{"compound": "tetragonal PtMo2Ti3", "space_group": "P4/mmm", "method": "PET-OMat-S (machine-learned potential)", "formation energy [eV per atom]": -0.41}
{"compound": "orthorhombic Mo2NbSi6", "space_group": "C222", "method": "DFT (r2SCAN)", "formation energy [eV per atom]": -0.46}
{"compound": "trigonal Ga2Cu2YLa", "space_group": "P-3m1", "method": "rev-vdW-DF2", "remark": "doubtful: it includes the strain energy of another functional's geometry", "formation energy [eV per atom]": -0.51}
{"compound": "orthorhombic AlGa4N3As2", "space_group": "Imm2", "method": "DFT (LDA)", "formation energy [eV per atom]": -0.66}
{"compound": "GePb3C3Sn", "space_group": "Amm2", "method": "DFT (r2SCAN)", "formation energy [eV per atom]": 1.15}
{"compound": "SrMgAg5", "space_group": "I-4m2", "method": "mBEEF", "remark": "doubtful: it includes the strain energy of another functional's geometry", "formation energy [eV per atom]": -0.27}
{"compound": "GaSbNAs", "space_group": "Pmn21", "method": "DFT (LDA)", "formation energy [eV per atom]": 0.11}
{"compound": "trigonal AlIn3As2Sb2", "space_group": "P3m1", "method": "rev-vdW-DF2", "formation energy [eV per atom]": -0.13}
{"compound": "Sr2ZrTiN4", "space_group": "P4mm", "method": "DFT-PBEsol", "formation energy [eV per atom]": -1.46}
{"compound": "trigonal PbK2Se2", "space_group": "P-3m1", "method": "PET-OMAD-S (machine-learned potential)", "formation energy [eV per atom]": -0.80}
{"compound": "hexagonal SnAu4Lu", "space_group": "P6/mmm", "method": "r²SCAN+SOC", "formation energy [eV per atom]": -0.42}
{"compound": "trigonal Sc2LaNSe2", "space_group": "P-3m1", "method": "mBEEF", "formation energy [eV per atom]": -1.72}
{"compound": "orthorhombic Au4Rh3Ru", "space_group": "C222", "method": "DFT (r2SCAN)", "formation energy [eV per atom]": 0.26}
{"compound": "tetragonal Ga5In2N7", "space_group": "I-4m2", "method": "DFT (r2SCAN)", "formation energy [eV per atom]": -0.45}
{"compound": "Co3Si", "space_group": "Pm-3m", "method": "MACE-MPA-0 (machine-learned potential)", "formation energy [eV per atom]": -0.26}
{"compound": "tetragonal Mg2KRbSb2", "space_group": "P4mm", "method": "DFT-PBEsol", "formation energy [eV per atom]": -0.58}
{"compound": "pseudocubic Si3P4", "space_group": "P-43m", "method": "DFT (r2SCAN)", "formation energy [eV per atom]": -0.14}
{"compound": "beta-disodium disulfide", "method": "PET-OMat-S (machine-learned potential)", "formation energy [eV per atom]": -0.85, "observed": "formation enthalpy -398 kJ/mol for Na2S2, or -1.03 eV/atom (powder, 298.15 K, experimental value quoted from the National Bureau of Standards tables)"}
{"compound": "rhombohedral AlCdSbSe", "space_group": "R3m", "method": "revTPSS", "remark": "doubtful: it includes the strain energy of another functional's geometry", "formation energy [eV per atom]": -0.35}
{"compound": "ScTiPd4Al2", "space_group": "P4/mmm", "method": "MACE-MPA-0 (machine-learned potential)", "formation energy [eV per atom]": -0.86}
{"compound": "orthorhombic PbSn3Se2Te2", "space_group": "Fmm2", "method": "WC", "formation energy [eV per atom]": -0.40}
{"compound": "rhombohedral CrNb4", "space_group": "R-3m", "method": "MACE-MPA-0 (machine-learned potential)", "formation energy [eV per atom]": 0.05}
{"compound": "tetragonal HfNb3CN3", "space_group": "P4mm", "method": "MACE-MPA-0 (machine-learned potential)", "formation energy [eV per atom]": -1.09}
{"compound": "monoclinic HfTeSe", "space_group": "C2/m", "method": "DFT-PBEsol", "remark": "doubtful: it includes the strain energy of another functional's geometry", "formation energy [eV per atom]": -1.06}
{"compound": "MgCd4Se5", "space_group": "R3m", "method": "r²SCAN+D3(BJ)-ATM", "formation energy [eV per atom]": -0.88}
{"compound": "tetragonal AlPdYSi2", "space_group": "I-4m2", "method": "BEEF-vdW", "formation energy [eV per atom]": -0.68}
{"compound": "tetragonal Al5Ni4Rh", "space_group": "P4/mmm", "method": "PET-OMat-S (machine-learned potential)", "formation energy [eV per atom]": -0.73}
{"compound": "rhombohedral PbK2Se2O8", "space_group": "R-3m", "method": "hybrid DFT (HSE06)", "formation energy [eV per atom]": -1.22}
{"compound": "tetragonal CdZnGeSe4", "space_group": "I-4", "method": "DFT (r2SCAN)", "formation energy [eV per atom]": -0.59}
{"compound": "trigonal Mo3S3Se2Te", "space_group": "P3m1", "method": "DFT (r2SCAN)", "remark": "doubtful: it includes the strain energy of another functional's geometry", "formation energy [eV per atom]": -0.52}
{"compound": "monoclinic In3P2As", "space_group": "Cm", "method": "DFT-PBEsol", "formation energy [eV per atom]": -0.20}
{"compound": "NbV2In3", "space_group": "C2/m", "method": "DFT (r2SCAN)", "formation energy [eV per atom]": 0.11}